Simulation summary

Compound, Space group, Case, experiment, Functional, Remark, Result
Zr3Ru2Si4, C2/m, "(010) surface, 4.0 Å film", -, DFT-HSE06, -, workfunction 4.42 eV
Pd5Zn, P-62m, "(10-10) surface, 16.3 Å film", -, DFT-PBEsol, -, workfunction 4.81 eV
Mg3Ga2Si3N8, P-4, "neutral Mg vacancy (site 2 of 2), 32-atom cell", -, optPBE-vdW, -, calculated widest gap in the density of states around EF 1.796 eV; calculated E_gap (HOMO-LUMO) 0.400 eV
monoclinic Zr₆C₃N₂, C2/m, "neutral nitrogen vacancy defect, 33-atom cell, from the pure elements", -, r²SCAN+SOC, -, ΔEf 3.99 eV
Sc3Se2S, Immm, "(100) surface, 9.4 Å film", -, DFT-r2SCAN, -, workfunction 3.00 eV
hexagonal YIr₃AlB, P6₃/mmc, -, -, DFT (LDA), doubtful: it includes the strain energy of another functional's geometry, enthalpy of formation -0.53 eV per atom
L12 TiPt₃, Pm3̄m, "scandium-for-platinum substitution, 16.7% Sc", -, OFR2, -, "near-Fermi-level density of states (DOS, window half-width ≈ 0.4 eV) 0.862 states/eV per atom"
orthorhombic HfZr₃, Pmm2, "neutral zirconium vacancy defect (site 3 of 3), 32-atom cell", -, r²SCAN+SOC, -, "near-Fermi-level density of states (DOS, window half-width ≈ 0.4 eV) 0.950 states/eV per atom"
trigonal K₃NaP₂O₆F₂, P3̄m1, "neutral interstitial phosphorus, 42-atom cell", -, DFT (LDA), -, cell spin magnetic moment 1 Bohr magnetons; highest spin magnetic moment among all atomic sites 0.379 Bohr magnetons
Ga3AlSb4, Pm, "In substituting for Al, 1 in 4", -, DFT-HSE06, -, calculated widest gap in the density of states around EF 0.673 eV; calculated E_gap (HOMO-LUMO) 0.673 eV
(1 0 0)-oriented tetragonal MgLa₂P₂ surface, P4/mbm, 11.5 Å film, -, DFT-r2SCAN, -, "near-Fermi-level density of states (DOS, window half-width ≈ 0.2 eV) 0.353 states/eV per atom"
(1 0 0)-oriented tetragonal Nb₂In₅ surface, P4/mbm, 10.0 Å film, -, DFT-PBEsol, -, "near-Fermi-level density of states (DOS, window half-width ≈ 0.2 eV) 0.838 states/eV per atom"
BaSrMgS2I2, I4mm, -, -, DFT-PBEsol, -, "orientationally averaged electronic relative permittivity εr,∞ 4.938; directionally averaged long-wavelength refractive index 2.222; refractive index difference ne − no 0.031"
La4AlSbSe2, P2/m, -, -, DFT-PBEsol, -, "near-Fermi-level density of states (DOS, window half-width ≈ 0.4 eV) 0.598 states/eV per atom"
monoclinic CaZnF₅, C2/c, "aluminum-for-zinc substitution, 1 in 4", -, AM05, -, "near-Fermi-level density of states (DOS, window half-width ≈ 0.4 eV) 0.847 states/eV per atom"
Ca2Pd2Ag, Immm, "(100) surface, 6.7 Å film", -, r²SCAN+SOC, -, "near-Fermi-level density of states (DOS, window half-width ≈ 0.2 eV) 0.463 states/eV per atom"
orthorhombic TaV₅W₆, Immm, -, -, SevenNet-l3i5 (machine-learned potential), -, lowest optical-branch frequency at the BZ center (negative for an imaginary mode) 94.45 cm-1
AlB2-type TaB2, P6/mmm, "Se substituting for B, 1 in 16", -, DFT-HSE06, -, ΔE_sub 8.32 eV
tetragonal Hf₄NbC₂N₃, I4mm, "neutral carbon vacancy defect (next to 2 Hf and 4 Nb), 50-atom cell, from the pure elements", -, r²SCAN+SOC, doubtful: it includes the strain energy of another functional's geometry, ΔEf 0.95 eV
(0 0 1)-oriented cubic lutetium dodecaboride surface, Fm3̄m, 3.7 Å film, "bulk LuB12 (Fm-3m): band gap 0 eV (a metal, no gap)", rev-vdW-DF2, -, calculated energy gap 0.00 eV
monoclinic Cs₂OsO₂F₄, C2/m, -, -, SevenNet-0 (machine-learned potential), -, enthalpy of formation -2.06 eV per atom
(0001)-oriented hexagonal Zn₄Al₃ surface, P6₃/m, 6.9 Å film, -, DFT-PBEsol, -, workfunction 4.22 eV
(112̄0)-oriented hexagonal ZrPdAg surface, P6₃/mmc, 7.1 Å film, -, DFT (LDA), doubtful: it includes the strain energy of another functional's geometry, surface energy 1.81 J/m^2
Li2RaSiS4, I-42m, "(100) surface, 13.2 Å film", -, N12, -, ionization potential 5.63 eV
triclinic Cd₂ZnTe₃, P1, "neutral zinc vacancy defect, 36-atom cell, from the pure elements", -, DFT-HSE06, doubtful: it includes the strain energy of another functional's geometry, ΔEf 3.31 eV
tetragonal RhNi₂Zn₃, P4/mmm, "cobalt-for-nickel substitution, 1 in 8", -, DFT-r2SCAN, -, ΔE_sub 0.78 eV
rhombohedral tantalum ditelluride, R3m, "ultrathin sheet, 1 layer", -, r²SCAN+rVV10, -, workfunction 5.05 eV
(1 1 0)-oriented orthorhombic Ba₂MgBi₂ surface, Cmc2₁, 14.4 Å film, -, DFT (LDA), -, ionization potential 2.49 eV
monoclinic Ta₃MoAs₃P, Cm, "neutral tantalum vacancy defect (site 3 of 3), 24-atom cell, from the pure elements", -, rev-vdW-DF2, doubtful: it includes the strain energy of another functional's geometry, ΔEf 2.15 eV
cubic ZrRuCoGa, F4̄3m, "neutral zirconium-on-gallium antisite defect, 32-atom cell, from the pure elements", -, rMS-RPBEl, doubtful: it includes the strain energy of another functional's geometry, ΔEf 1.00 eV
monoclinic Pb₃Se₂Te, P2/m, "neutral tellurium vacancy defect, 24-atom cell", -, GW (G0W0@r²SCAN), -, calculated widest gap in the density of states around EF 0.280 eV; calculated E_gap (HOMO-LUMO) 0.208 eV
trigonal Ge₇SiC₄, P3m1, -, -, rev-vdW-DF2, -, "near-Fermi-level density of states (DOS, window half-width ≈ 0.4 eV) 0.181 states/eV per atom"